Formula  Symmetry  System  Theory  Remark  Calculated band gap [eV]  experimental value
tetragonal MnFeNi₆  #123  +3.6% biaxial strain in the (110) plane  TPSS  -  0.00  -
monoclinic ordered Sn₀.₁₂₅Si₀.₈₇₅  #8  -  GFN1-xTB (tight binding)  doubtful: the gap is so narrow that the bands may be crossed or inverted  0.08  -
tetragonal ordered In₀.₅Al₀.₅N  #115  -  GW (G₀W₀@PBE)  -  2.07  In0.5Al0.5N (alloy, wurtzite, P63mc): optical gap 2.56 eV (film, sputtered on sapphire, degenerate n-type 10^20-10^21 cm-3, Burstein-Moss shifted)
PtPdTe4  P21/c  +2.4% uniaxial strain along [001]  AM05  -  0.00  -
orthorhombic ordered Sn₀.₅Ge₀.₅Se₀.₅Te₀.₅  #31  -  vdW-DF-C09  -  0.22  -
beta-Li₂SO₄  #14  -2% uniaxial strain along [010]  HSE06@PBE  -  7.95  -
Ag2CuSn  Fm-3m  -  r²SCAN  -  0.00  -
tetragonal HfGeSi₄N₈  #82  +1.5% uniaxial strain along [001]  HSE06@PBE  -  3.92  -
trigonal AlBN₂  #156  -  HSE  -  5.51  -
monoclinic ordered LiTa₀.₅Nb₀.₅O₃  #5  +1.5% biaxial strain in the (001) plane, other dimensions held  HSE06@PBE  -  5.72  -
rhombohedral ordered Ga₀.₅Al₁.₅O₃  #146  -  GW (G₀W₀@PBE)  -  6.97  Ga0.5Al1.5O3 (alloy, R-3c): band gap 7.88 eV (film, XPS energy-loss onset)
Si3C  P3m1  +0.8% biaxial strain in the (0001) plane  GFN1-xTB (tight binding)  -  0.00  -